First-principles data

Formula, Space group, Method, Result, measured
Ag7 Te1, Fm-3m, r²SCAN, mean Bader charge on silver atoms 0.01 e; mean Bader charge on tellurium atoms -0.09 e, -
SrIrAl11, C2/m, r²SCAN, "ε″ (interband, 3 eV) 16; ε″ (interband, 5 eV) 5.2", -
As2 Na3 Tl1, Ibam, HSE06, theoretical band gap E_g 1.58 eV, -
Cs3Pb2Cl4F3, Imm2, r²SCAN+rVV10, number of electrons in occupied 5p states per Cs atom 6.0; centre of gravity of the occupied Cs 5p states with respect to the top of the valence band -7.29 eV; number of electrons in occupied 6s states per Pb atom 1.9; centre of gravity of the occupied Pb 6s states with respect to the top of the valence band -5.82 eV; number of electrons in occupied 6p states per Pb atom 0.8; centre of gravity of the occupied Pb 6p states with respect to the top of the valence band -3.59 eV, -
β-iron(II) sulfate, -, r²SCAN+U, mean Bader charge on iron atoms 1.58 e; mean Bader charge on sulfur atoms 4.11 e; mean Bader charge on oxygen atoms -1.42 e, -
Be3 F9 Tl1 Zn1, P-6c2, HSE06, theoretical band gap E_g 6.46 eV, -
Fe1 H4 N2 O4 P1, Pccn, r²SCAN, cell volume per atom 8.8 A^3/atom, "volume 8.72 Å³/atom (293 K, diffraction)"
Ca1 Ir2 La1 Zn1, Imm2, r²SCAN, mean Bader charge on calcium atoms 1.34 e; mean Bader charge on lanthanum atoms 1.42 e; mean Bader charge on iridium atoms -1.42 e; mean Bader charge on zinc atoms 0.06 e, -
C10H12IN5O3, P2_1, r²SCAN+rVV10, cell volume per atom 9.4 A^3/atom, -
Al4 Au4 Y3, Immm, r²SCAN, number of electrons in occupied 4d states per Y atom 2.1; DOS-weighted average of E − E_F over occupied Y 4d states -2.37 eV; number of electrons in occupied 5d states per Au atom 9.6; DOS-weighted average of E − E_F over occupied Au 5d states -5.30 eV; number of electrons in occupied 3p states per Al atom 2.5; DOS-weighted average of E − E_F over occupied Al 3p states -2.81 eV, -
C16H18Br2N2NiO2S4, P-1, r²SCAN+rVV10, mean Br Bader volume 38.7 Å³, -
Nb3 V8 W1, P3m1, r²SCAN, V_zz(W) 1.23 ×10²¹ V/m²; EFG asymmetry (W) 0.00, -
Zr2TiNi2Pd2As4, Pm, r²SCAN, cell volume per atom 16.8 A^3/atom, -
Hf1 Na3 Pu2 Se6, C2/m, r²SCAN+rVV10, ħω_p 0.73 eV; Fermi-surface rms average of v_F 1.02 ×10⁵ m/s; resistivity–mean free path product (ρλ) 108 ×10⁻¹⁶ Ω m²; min. plasma freq. 0.36 eV; max. plasma freq. 1.00 eV; ρ × λ (best axis) 56.0 ×10⁻¹⁶ Ω m², -
TiCu4Au, F-43m, r²SCAN, unscreened free-carrier plasma energy ħω_p 3.57 eV; absorptance averaged over the solar spectrum in the opaque limit 40 %; visible light transmission (VLT) through a 10 nm film 19 %; mean imaginary part of the interband dielectric function from 800 to 2500 nm 49, -
Cs1 Cu1 O8 S2, C2/m, r²SCAN, formation energy -1.43 eV/atom, -